Calculated properties

[PBEsol] In2S3 (C2/c): volume per atom = 22.7 Å3/atom [expt.: In2S3 (R-3c): volume = 21.83 Å³/atom (diffraction)]
[MACE-MPA-0+D3(BJ) (machine-learned potential)] YLiS₂ (I4₁/amd): volume per atom = 19.6 Å3/atom
[r²SCAN] In₂Co₂LaB (P4/mmm): volume per atom = 17.4 Å3/atom
[HSE06] CoPtCu10 (C2/m), at 6 GPa: volume per atom = 11.9 Å3/atom
[r²SCAN+SOC] HfCo₂Si₂ (I4/mmm): volume per atom = 13.1 Å3/atom
[PET-OMat-S (machine-learned potential)] InVF₃ (Pm-3m), -1% biaxial strain in the (111) plane: volume per atom = 15.4 Å3/atom
[r²SCAN] IrMoSi (Imma): volume per atom = 14.1 Å3/atom
[PBEsol] PtRuMoNb (Ama2): volume per atom = 15.3 Å3/atom
[SCAN0] SnCaS₂ (P4/nmm), started as Pmn21: volume per atom = 24.2 Å3/atom
[SevenNet-0 (machine-learned potential)] TaZr2 (P6/mmm): volume per atom = 21.0 Å3/atom
[PBEsol] cadmium(II) telluride (CdTe): volume per atom = 34.2 Å3/atom [expt.: volume = 34.01 Å³/atom (diffraction)]
[r²SCAN+D3(BJ)] Y₂GeBrCl (C2/m): volume per atom = 27.7 Å3/atom